crystal	space group	system	theory	remark	static k value	lab value
wolframite InTaO4	P2/c, monoclinic	uniaxially strained by -0.5% along [010]	PBEsol	-	18.1	-
tetragonal Sn3GeO8	P-4m2, tetragonal	-	r2SCAN	-	15.1	-
trigonal KPdO6Br	P312, trigonal	-	r2SCAN+D3(BJ)-ATM	-	8.2	-
monoclinic AgGaBr4	C2, monoclinic	-	PBEsol	-	5.7	-
monoclinic Ir2SbAsSe2	P2_1, monoclinic	-	N12	-	23.2	-
Sr4As2HBr	R-3m	-	r2SCAN	-	19.5	-
rhombohedral BeCd2ZnS4	R3m, rhombohedral	-	r2SCAN	-	9.4	-
RbNbO3	R3m	-	PBEsol	-	26.1	RbNbO3 (Amm2): static permittivity = 76 (powder, 200 K, dielectric measurement)
orthorhombic BiAsO4	Pbcn, orthorhombic	-	r2SCAN+D3(BJ)	-	52.5	-
BaCa3MgTe5	Cm	-	PBEsol	-	16.0	-
wurtzite GaN	P63mc	+3% biaxial strain in the (10-10) plane, other dimensions held	PBEsol	-	11.6	unstrained GaN (2H, P63mc): static permittivity = 8.9
rhombohedral Ba2BiSbO6	R-3, rhombohedral	-1% isotropic strain within the (0001) plane	PBEsol	-	32.4	-
tetragonal BaCa2SiO5	P-42m, tetragonal	-	r2SCAN+D4	-	29.4	-
LaAgOSe	P4/nmm	-	PBEsol	doubtful	22.0	-
zinc-blende AlP	-	uniaxially strained by +2.4% along [111]	LDA	-	10.6	unstrained AlP (zincblende, F-43m): static permittivity = 9.8 (298 K)
Cs3TeO4F	P-43m	-1.5% biaxial strain in the (111) plane	PBEsol	-	7.9	-
orthorhombic Mg2CdHgS2Se2	Pmm2, orthorhombic	-	PBEsol	doubtful	10.4	-
rhombohedral YCd2AsO6	R3, rhombohedral	-	PBEsol	-	20.5	-
triclinic ZnAl2SeTe3	P1, triclinic	uniaxially strained by -1.5% along [001]	r2SCAN	-	9.4	-
monoclinic InAlB2N4	Pm, monoclinic	-	PBEsol	-	14.1	-
antifluorite Mg2C	-	-1.5% isotropic strain within the (001) plane	r2SCAN	-	14.3	-
triclinic MgSc2SeS2Te	P1, triclinic	-	r2SCAN	-	8.0	-
tetragonal LiAgAl2Se4	I-42m, tetragonal	shear strain of +5.4% between the [110] and [001] directions	PBEsol	-	8.5	-
rhombohedral MgCd3SeS3	R3m, rhombohedral	-	r2SCAN+D3(BJ)-ATM	-	8.3	-
trigonal ScKTe2	P-3m1, trigonal	using the ScAgTe2 cell parameters	PBEsol	doubtful	15.8	-
tetragonal PbHg2MgS4	I-4, tetragonal	-	r2SCAN	-	16.0	-
trigonal MgAs2O6	P-31m, trigonal	-	PBEsol	-	10.6	-
tetragonal Fr2NaScBr2Cl4	I4/mmm, tetragonal	-	PBEsol	-	8.9	-
Be2STe	I-42d	+1.2% biaxial strain in the (001) plane	r2SCAN	-	8.1	-
rhombohedral Mg3Zn4S7	R3m, rhombohedral	-	r2SCAN	-	7.6	-
Ca2SiGeO6	Fm-3m	-	PBEsol	-	29.8	-
tetragonal Ca4S3Se	P4/mmm, tetragonal	under 1 GPa pressure	r2SCAN	-	10.8	-